At the PET-OMAD-S (machine-learned potential) level, Tl2GeCl5Br (space group I4mm) shows a volume per atom of 26.0 Å³/atom.
At the HISS level, MgAu3B (space group Amm2) shows a volume per atom of 16.4 Å³/atom.
At the PBEsol level, BaMg2Zn2 (space group I4/mmm) shows a volume per atom of 25.1 Å³/atom.
At the PET-OMat-S (machine-learned potential) level, Pd6InSn (space group Fm-3m) shows a volume per atom of 16.5 Å³/atom.
According to PBEsol, Sr2CdAsSb (space group Cmc21) ((010) in-plane biaxial strain of +1.5%, no out-of-plane cell relaxation) (remark: without LO-TO splitting) has a highest Γ-point phonon frequency of 159 1/cm.
According to rVV10, CaMgK2I6 (space group Pm) (at the lattice parameters of CaMgTl2I6) (remark: without LO-TO splitting) has a highest Γ-point phonon frequency of 226 1/cm.
At the r2SCAN-L level, Ba2VSbO6 (space group Fm-3m) shows a formation energy of -2.51 eV atom⁻¹.
According to PBEsol, NiAlGe (space group F-43m) (+2.4% [110] uniaxial strain, lateral dimensions fixed) has a minimum optical phonon frequency ω_min at the Γ point (imaginary modes negative) of 196.2 1/cm.
At the HSE06 level, Be3ZnSe4 (space group Amm2) shows a formation energy of -0.89 eV atom⁻¹.
At the r2SCAN level, In2Ga2PSb3 (space group Cm) (remark: without LO-TO splitting) shows a highest Γ-point phonon frequency of 329 1/cm.
At the PBEsol level, TaCo2Al (space group Fm-3m) (-2.25% biaxial strain in the (001) plane) shows a magnetic moment of 0.43 μB/atom. Measurements on unstrained TaCo2Al (L2_1, Fm-3m) find a saturation moment per atom of 0.375 μB.
At the mBEEF level, RbNa2H3 (space group Immm) (uniaxial [001] strain of +1.5%) shows an E_strain of 0.235 meV atom⁻¹ and a stress along the uniaxial loading direction (positive for tension) of 0.117 GPa.
At the PBEsol+DMFT level, Ti2WPt (space group Fm-3m) shows a theoretical electronic band gap of 0.00 eV.
According to vdW-DF-cx, Cu2GeS4 (space group I-42m) (remark: doubtful: it includes the strain energy of another functional's geometry) has a formation energy of -0.31 eV atom⁻¹.
At the PBEsol level, GaAl2As3 (space group C222) (remark: doubtful) shows an average high-frequency dielectric constant of 10.80 and a directionally averaged long-wavelength refractive index of 3.287.
At the PBEsol level, 2H-silicon ((11-20) in-plane biaxial strain of -1%) (remark: without LO-TO splitting) shows a highest Γ-point phonon frequency of 511 1/cm. In experiments on unstrained Si (4-layer polytype, P63/mmc), the highest zone-centre phonon is 516 cm⁻¹ (powder, Raman at room temperature).